With PET-MAD-S 1.6 (machine-learned potential), we obtain for As on the Ir site in pyrite IrO2 (1 in 16) a substitution energy E_sub of 0.37 eV.

With LDA, we obtain for CoBr2 in P-3m1 a magnetization M of 1.00 μ_B/atom.

With PBEsol, we obtain for Co3Ag3Cu in #160 a lowest ω_opt(Γ) (< 0 if imaginary) of 43.40 cm⁻¹.

With LDA, we obtain for Ge substituting for P (site 1 of 7) in Ga7AlP7As in Cm (1 in 14) (remark: doubtful) a total magnetic moment per cell of 0.005 Bohr magnetons and a maximum local spin moment of 0.001 Bohr magnetons.

Calculations on Fe on the Pd site (next to 8 Pd and 4 Ta) in TaPd6Te in #123 (1 in 24) with r2SCAN yield a near-Fermi-level density of states (DOS, window half-width ≈ 0.4 eV) of 0.507 states/eV per atom, an electron spin polarization in an energy window around E_F of -11.38 %, a total magnetic moment per cell of 2.83 Bohr magnetons and a maximum local spin moment of 3.068 Bohr magnetons.

With SevenNet-l3i5 (machine-learned potential), we obtain for YZr2N3 in #139 a formation enthalpy of -1.68 eV atom⁻¹.

Calculations on a two-dimensional structure of BiTeCl in #186 (1 layer) with PET-OMAD-S+D3(BJ) (machine-learned potential) yield a cleavage energy E_cl of 0.45 J m⁻².

Calculations on the (11-20) surface of CoNiCu3 in R3m (3.7 Å film) with PBEsol yield a surface energy γ of 2.29 J m⁻².

With r2SCAN+D3(BJ), we obtain for N substituting for O (next to 2 Mg and 2 V) in MgV2O4 in Imma (1 in 16) a near-Fermi-level density of states (DOS, window half-width ≈ 0.4 eV) of 0.301 states/eV per atom, an electron spin polarization in an energy window around E_F of 99.94 %, a total magnetic moment per cell of 15 Bohr magnetons and a maximum local spin moment of 1.808 Bohr magnetons.

With HISS, we obtain for a (111)-oriented AuAg3In8 surface in #221 (11.4 Å film) (remark: doubtful) an E_vac − E_F of 4.13 eV.

Calculations on Y on the La site in orthorhombic perovskite LaInO3 (1 in 8) with HSE06 (remark: doubtful: it includes the strain energy of another functional's geometry) yield a substitution energy E_sub of 0.03 eV.

Calculations on the neutral S vacancy (site 1 of 3) in PdNb2S6 in #12 (27-atom cell) with MS-PBEl yield a near-Fermi-level density of states (DOS, window half-width ≈ 0.4 eV) of 0.284 states/eV per atom.

Calculations on a (100)-oriented RhPd2Cu5 surface in #139 (5.7 Å film) with PBEsol yield an E_vac − E_F of 5.00 eV.

With PBEsol, we obtain for La3Al4 in #71 a formation enthalpy of -0.36 eV atom⁻¹.

Calculations on Ti4TaNb3Ru8 in #166 with r2SCAN yield a near-Fermi-level density of states (DOS, window half-width ≈ 0.4 eV) of 1.063 states/eV per atom.

With LDA, we obtain for a (100)-oriented VCo2NiSi5 surface in #44 (7.5 Å film) an E_vac − E_F of 4.78 eV.

Calculations on a neutral Cd vacancy in Cd2Hg3Te5 in Cm (30-atom cell, from the pure elements) with HSE06 (remark: doubtful: it includes the strain energy of another functional's geometry) yield an E_form of 3.03 eV.

With r2SCAN, we obtain for In6AlP6As in #160 a computed largest energy gap near the Fermi level of 0.902 eV and a computed energy gap between occupied and unoccupied states of 0.902 eV.

Calculations on the neutral Ni vacancy in ScCo2NiC in #123 (30-atom cell) with MGGAC yield a near-Fermi-level density of states (DOS, window half-width ≈ 0.4 eV) of 0.566 states/eV per atom.

With PBEsol, we obtain for Pt2NiPdAu2Ga2 in #99 a mean atomic volume of 14.6 Å³ per atom.

With rMGGAC, we obtain for the (101) surface of RuAl2 in I4/mmm (5.9 Å film) a computed E_g of 0.00 eV. Experiment gives bulk RuAl2 (Fddd) a band gap of 0.3 eV (polycrystal, 95% dense, Arrhenius fit of resistivity above 500 K).

With rMS-RPBEl, we obtain for Rh3In in Pmmn a near-Fermi-level density of states (DOS, window half-width ≈ 0.2 eV) of 0.968 states/eV per atom.

With optPBE-vdW, we obtain for Ni on the Co site in ZrCo2Zn in #225 (1 in 16) a substitution energy E_sub of -0.13 eV.

With r2SCAN, we obtain for SrAuZn2Ga in #42 a near-Fermi-level density of states (DOS, window half-width ≈ 0.4 eV) of 0.428 states/eV per atom.